DFT results

According to r2SCAN meta-GGA, a 2D form of Ga2TeSe (space group No. 186) (1 layer) (remark: doubtful) has an electron affinity of 4.01 eV. At the DFT (PBEsol) level, CsPO2H2 (space group No. 62) shows an energy of formation of -1.36 eV per atom. At the r²SCAN+D3(BJ) level, In2S5 (space group C2/m) shows a mean electron mass of 0.33 electron masses. According to HSE06 hybrid DFT, P_O (next to 1 Mn and 2 Ti) in TiMnO4 (space group No. 14) (1 in 24) (remark: doubtful: two programs disagree under PBEsol) has a substitution energy of -0.02 eV. At the r2SCAN meta-GGA level, BiCrF6 (space group No. 148) shows a largest spin moment on one atom of 2.551 μB. According to r2SCAN meta-GGA, a thin (11-20)-oriented layer of Mg2Pd3Sb (about 9 Å thick (on the ordered crystal's own axes), with Li for the outermost Mg) has a density of states within about 0.2 eV of the Fermi level of 0.367 states/eV per atom. At the r2SCAN meta-GGA level, V_Co[0] in Cr3Co (space group No. 223) (32-atom cell) shows a density of states within about 0.4 eV of the Fermi level of 0.955 states/eV per atom, a spin polarisation near the Fermi level of 4.01 %, a net spin moment of the cell of 17.54 μB and a largest spin moment on one atom of 1.446 μB. According to DFT-LDA, a neutral Li-on-Si antisite in Li2BaSiTe4 (space group I-42m) (32-atom cell, from the pure elements) (remark: doubtful: it includes the strain energy of another functional's geometry) has a defect formation energy of 1.69 eV. At the DFT-LDA level, the BeCdSSe(11-20) surface (space group No. 156) (17.1 Å film) shows an ionization potential of 5.28 eV. According to DFT (PBEsol), the Mg2Cd3STe4(11-20) surface (space group No. 160) (4.5 Å film) has an ionization potential of 5.67 eV. At the optPBE-vdW level, Zr6MnSn2 (space group P-62m) shows a volume of 21.7 Å³ per atom. According to HSE06 hybrid DFT, AgBC4PN3 (space group No. 160) has a density of 1.908 g/cm³, a mean distance to the nearest neighbour of 1.380 Å, a lattice constant a of 8.162 Å, a lattice constant c of 10.85 Å, a mean distance from N to its nearest neighbour of 1.151 Å and a mean distance from P to its nearest neighbour of 1.531 Å. According to r²SCAN+D3(BJ)-ATM, Mg2TiAu3 (space group P4/mmm) has a calculated band gap of 0.00 eV. According to HSEsol, La2NiN2 (space group No. 139) (remark: doubtful: the average over energy may be far from the value at the Fermi level itself, and can even change the other way) has a density of states within about 0.4 eV of the Fermi level of 0.160 states/eV per atom. At the HSE06 hybrid DFT level, P_Sb (5-fold site) in LaCu2Sb2 (space group No. 67) (1 in 12) shows a density of states within about 0.4 eV of the Fermi level of 0.223 states/eV per atom. At the r2SCAN meta-GGA level, the ZrCu2In(110) surface (space group No. 225) (6.7 Å film) shows a mean distance to the nearest neighbour of 2.736 Å, a distance between the film's outermost nuclei of 4.772 Å and a shortest distance between two atoms of 2.716 Å. At the PET-OMAD-S (machine-learned potential) level, Ba5Mg4Ga (space group No. 123) shows a volume of 37.5 Å³ per atom. According to Stillinger-Weber (force field), Cd5SSe2Te2 (space group No. 8) has a bulk modulus of 49 GPa. At the optB88-vdW level, the TaNbN(010) surface (space group No. 11) (9.3 Å film) shows a surface energy of 2.92 J/m². At the HSE06 hybrid DFT level, Co_Ga in AgZn2GaSe4 (space group No. 6) (1 in 4) (remark: doubtful: the moment doesn't fit the electron count, so bands are partly filled on this k-mesh) shows a calculated widest gap near the Fermi level of 0.848 eV, a calculated gap between filled and empty levels of 0.000 eV, a net spin moment of the cell of 3.25 μB and a largest spin moment on one atom of 2.545 μB. At the SCAN+rVV10 level, As substituting for Si in CaCo2SiGe (space group I4mm) (1 in 5) shows a density of states within about 0.4 eV of the Fermi level of 0.434 states/eV per atom. According to r2SCAN meta-GGA, Ga12Al6ON14As3 (space group No. 157) has a density of states within about 0.4 eV of the Fermi level of 0.132 states/eV per atom. At the MS-B86bl level, Hf2As (space group P4/nmm) shows a volume of 18.9 Å³ per atom. According to HISS, La4Al3GaO12 (space group No. 2) (remark: doubtful: the cell and its end members may not have kept one structure) has an energy of mixing from LaGaO3 and LaAlO3 in the Pnma structure of 4.277 meV/atom. According to r2SCAN meta-GGA, the TiGa(001) surface (space group No. 141) (4.8 Å film) has a density of states within about 0.2 eV of the Fermi level of 1.349 states/eV per atom. Measurements on BaBiSe3 (orthorhombic BaBiSe3 type, P212121) find a band gap of 0.9 eV (powder, 300 K, diffuse reflectance). At the SCAN+rVV10 level, BaBiSe3 (space group No. 2) shows a calculated widest gap near the Fermi level of 1.000 eV and a calculated gap between filled and empty levels of 1.000 eV. According to HSE06 hybrid DFT, SrScPd2Al (space group I-4m2) has a density of states within about 0.4 eV of the Fermi level of 0.547 states/eV per atom. According to r²SCAN+rVV10+SOC, the (100) surface of Ba2MgS2I2 (space group I4/mmm) (5.0 Å film) (remark: doubtful: it includes the strain energy of another functional's geometry) has a surface energy of 0.47 J/m². At the SevenNet-l3i5+D3(BJ) (machine-learned potential) level, MgGa2GeO6 (space group C2/c) shows a volume of 11.9 Å³ per atom. At the vdW-DF-cx level, TiPd12Sn3 (space group No. 123) shows a density of states within about 0.4 eV of the Fermi level of 0.339 states/eV per atom. According to PBEsol+DMFT, P_Te in Ti3S5Te (space group No. 156) (1 in 4) has a largest lasting moment of a d shell in the paramagnet of 0.074 μB and a largest instantaneous moment of a d shell of 1.525 μB. According to r2SCAN meta-GGA, Ti2Ta2Pt4Al5Cu3 (space group No. 42) has an energy of formation of -0.50 eV per atom.